Computed values

1. Ca3OsO6 (P21/c): DFT-r2SCAN net moment 0.00 μB per atom
2. isoferroplatinum (FePt3): DFT-r2SCAN net moment 0.00 μB per atom [measured: Fe0.25Pt0.75 (alloy, Fm-3m): saturation moment per atom 0.94 μB (4.2 K, magnetization)]
3. CuF12Pt2 (#2): r2SCAN+rVV10 net moment 0.20 μB per atom
4. CuF6NiRh (#102): r2SCAN+U net moment 0.22 μB per atom